Simulation summary

compound & space group & case & method & remark & result & observed \\
\hline
ordered In0.2Ga0.6Al0.2P0.2As0.8 & Cm & - & GGA-PBEsol & - & formation energy -0.32 eV per atom & - \\
rhombohedral Bi & - & - & MACE-MPA-0 (machine-learned potential) & - & volume 37.0 Å³ per atom & volume = 35.39 Å³/atom (diffraction) \\
ordered ReSe1.5S0.5 & - & 2D sheet & HSE & doubtful & ionization potential 5.83 eV & - \\
Ni1 Pd1 Pt2 Si4 & Pm & - & GGA-PBEsol & - & lattice constant a 5.449 Å; lattice constant b 3.511 Å; lattice constant c 5.900 Å; density 9.821 g/cm³; mean distance to the nearest neighbour 2.374 Å; β of the conventional cell 90.24 ° & - \\
O2 Zr1 & C2/m & - & SCAN & - & computed band gap 4.91 eV & O2 Zr1 (P21/c): band gap = 5.5 eV \\
LaLuSi2O7 & C2 & +2.25% shear strain between [100] and [010] & r²SCAN & - & energy relative to the unstrained cell 0.958 meV/atom; shear stress 1.056 GPa & - \\
β-SnS & - & - & GLLB-SC & - & computed band gap 0.69 eV & SnS (Pnma): band gap = 1.01 eV (powder, diffuse reflectance spectroscopy) \\
ordered Ge0.5Si0.5O2 & I4_1md & - & r²SCAN & doubtful: it includes the strain energy of another functional's geometry & formation energy -2.28 eV per atom & - \\
Al3 Co1 Ir1 Pt1 & P4mm & - & GGA-PBEsol & - & lattice constant a 2.867 Å; lattice constant c 9.518 Å; density 11.19 g/cm³; mean distance to the nearest neighbour 2.539 Å; shortest distance from Ir to its first shell of neighbours 2.583 Å; longest distance from Ir to its first shell of neighbours 3.029 Å & - \\
Ag2 Al1 Mg1 & Fm-3m & - & r²SCAN & - & volume 16.8 Å³ per atom & - \\
Al1 B3 N4 & P-6m2 & - & r2SCAN+rVV10 & doubtful: it includes the strain energy of another functional's geometry & formation energy -0.76 eV per atom & - \\
MnCoPdNi & Pmmm & +1% biaxial strain in the (001) plane & r²SCAN & - & net magnetic moment 1.65 μB per atom & - \\
Ga1 Ge1 Lu1 & P-6m2 & - & GGA-PBE & - & density 8.756 g/cm³; mean distance to the nearest neighbour 2.674 Å; lattice constant a 4.246 Å; lattice constant c 3.854 Å; mean distance from the Lu site to its 12 nearest neighbours 3.118 Å & - \\
Li5AsO & F-43m & - & GGA-PBEsol & - & density 1.992 g/cm³; mean distance to the nearest neighbour 2.069 Å; lattice constant a 7.483 Å; mean distance from the As site to its 16 nearest neighbours 3.132 Å & - \\
C3 Ge1 Pb4 & Amm2 & - & PBE+D3(BJ) & - & density of states within about 0.2 eV of the Fermi level 0.188 states/eV per atom & - \\
Se1 Te1 W1 & P-6m2 & - & rev-vdW-DF2 & doubtful & lattice constant c 13.63 Å & - \\
S2 Ti1 & - & 2D sheet & r2SCAN+SOC & without LO-TO splitting & highest zone-center phonon frequency 392 cm⁻¹ & - \\
rhombohedral LaAlO3 & R-3c & - & r²SCAN & - & volume 10.9 Å³ per atom & volume = 10.85 Å³/atom (diffraction) \\
I2 O1 Sr2 & Cmmm & - & GGA-PBE & doubtful & hole mass (harmonic mean over directions) 0.570 m_e & - \\
C1 N1 Nb2 & P3m1 & -1% axial strain in the [1-100] direction & PET-OMat-S (machine-learned potential) & - & volume 13.9 Å³ per atom & - \\
Ba2 O6 Os1 Ta1 & P4/mmm & - & DFT-LDA & doubtful & largest spin moment on one atom 0.002 μB & - \\
C1 Ge2 O1 S1 & Cc & (001) biaxial strain, ε = -1.5% & GGA-PBE & - & lattice constant a 9.617 Å; lattice constant b 6.401 Å; lattice constant c 5.757 Å; density 3.850 g/cm³; mean distance to the nearest neighbour 1.914 Å; shortest distance from C to its first shell of neighbours 1.859 Å & - \\
ordered AlTe0.5Se0.25S0.25 & P3m1 & pressure: 8 GPa & PBE+D3(BJ) & - & lowest optical phonon at the zone centre (negative if imaginary) 36.58 cm⁻¹ & - \\
ordered Mg0.25Zn0.75O & Amm2 & -1% axial strain in the [100] direction & GGA-PBEsol & - & longest distance from Zn to its first shell of neighbours 2.018 Å; mean transverse strain 0.464 % & - \\